In experiments on FeSi (B20, P213), the bulk modulus is 160 GPa (powder, neutron diffraction). At the r2SCAN level, iron monosilicide (space group C2/m) shows an incompressibility of 168 GPa.